DFT results

Task: estimate the GGA-PBE result for scandium niobate (space group P-4m2) (at 16 GPa) (remark: without LO-TO splitting).
Answer: highest-frequency Γ mode without LO–TO splitting 695 1/cm

Q: What does HSE03 give for Sc2O3 (space group R-3c) (-3% uniaxial strain along [1-100])?
A: The theoretical smallest direct gap is 5.928 eV.
Experiment gives unstrained Sc2O3 (Ia-3) a band gap of 6.0 eV (approximate).

Q: What does RPBE give for orthorhombic potassium niobate (started as Amm2)?
A: The volume is 14.3 Å³ per atom.
Experimentally, it has a volume of 12.94 Å³/atom (diffraction).

Q: What does MACE-MPA-0 (machine-learned potential) give for HfGe2TaO8 (space group C222)?
A: The isotropic shear modulus μ (Hill approximation) is 54.40 GPa, the polycrystalline Young's modulus (Hill) is 144.1 GPa, the Hill-averaged Poisson ratio is 0.325, the vL (polycrystal) is 5.505 km s⁻¹, the transverse sound velocity vt of the polycrystalline aggregate is 2.805 km s⁻¹ and the Debye temperature from elastic constants is 401.5 K.